## VW3 [Immm]
HSEsol+SOC results
calculated energy gap: 0.00 eV

## β-Sn [I41/amd], -1.2% uniaxial strain along [100]
HSE12s results
calculated energy gap: 0.00 eV
expt.: unstrained Sn (I41/amd): band gap 0 eV (a metal, no gap)